PBEsol run on ordered Sn₀.₂₅Si₀.₂₅Ge₀.₅ [P-4m2], -1.5% biaxial strain parallel to (001) finished: volume = 24.2 Å^3/atom
r2SCAN run on LaTiGaGe₂ [I-4m2] finished: volume = 20.3 Å^3/atom
r2SCAN run on Li₂AgBiI₆ [R3] finished: volume = 35.5 Å^3/atom
PET-OMat-S (machine-learned potential) run on Ga₆PAs₃Sb₂ [P-4m2] finished: volume = 25.3 Å^3/atom
r2SCAN run on rock-salt CaO [Fm-3m], +2% biaxial strain parallel to (110) finished: volume = 14.3 Å^3/atom; vs expt.: unstrained CaO (Fm-3m): volume = 13.97 Å³/atom (293 K, diffraction)
PBEsol run on Lu₂NiZn [Fm-3m] finished: volume = 18.6 Å^3/atom
r2SCAN run on PdSe₂ [Pa-3] finished: volume = 20.3 Å^3/atom; vs expt.: PdSe2 (Pbca): volume = 21.20 Å³/atom (diffraction)
PBEsol run on RhPdZnGa [Cmm2] finished: volume = 13.6 Å^3/atom
HSE06 run on AuCuAg [P3m1] finished: volume = 16.0 Å^3/atom
HSE06 run on BaSrPtGa [R3m], under 2 GPa pressure finished: volume = 33.5 Å^3/atom
PBEsol run on ScGa2 [P21/m] finished: volume = 17.8 Å^3/atom; vs expt.: ScGa2 (Imma): volume = 18.06 Å³/atom (diffraction)
HISS run on AgCuHgGeSe4 [I-4] finished: volume = 24.6 Å^3/atom
r2SCAN run on SrSiF [R-3m] finished: volume = 20.1 Å^3/atom
r²SCAN+SOC run on Mo₂Ru₄IrAl [R-3m] finished: volume = 14.3 Å^3/atom
HSE06 run on BaPdCdGa [R3m], +2% [0001] uniaxial strain finished: volume = 27.2 Å^3/atom
MACE-MPA-0 (machine-learned potential) run on LaEr₂Tl [P4/mmm] finished: volume = 30.5 Å^3/atom
r2SCAN run on TiRuPdGa [I-4m2] finished: volume = 14.3 Å^3/atom
r²SCAN+rVV10 run on IrPt [P4/mmm] finished: volume = 14.6 Å^3/atom
r2SCAN run on TiSe [P-6m2] finished: volume = 17.1 Å^3/atom; vs expt.: TiSe (P63/mmc): volume = 17.06 Å³/atom (diffraction)
PET-OMAD-S (machine-learned potential) run on Mo₆GaGe [Pm-3] finished: volume = 14.8 Å^3/atom
HSE06 run on ZrPt₂Ag [P4/mmm] finished: volume = 17.1 Å^3/atom
HSE06 run on Ag₄TiS₄ [I-42m] finished: volume = 22.5 Å^3/atom
HSE06 run on CuAl2-type Ta₂Ni, -1.5% biaxial strain parallel to (001) finished: volume = 15.1 Å^3/atom; vs expt.: unstrained Ta2Ni (I4/mcm): volume = 15.55 Å³/atom (diffraction)
PET-OMAD-S (machine-learned potential) run on MgPb3Sn2Se6 [P3m1] finished: volume = 26.3 Å^3/atom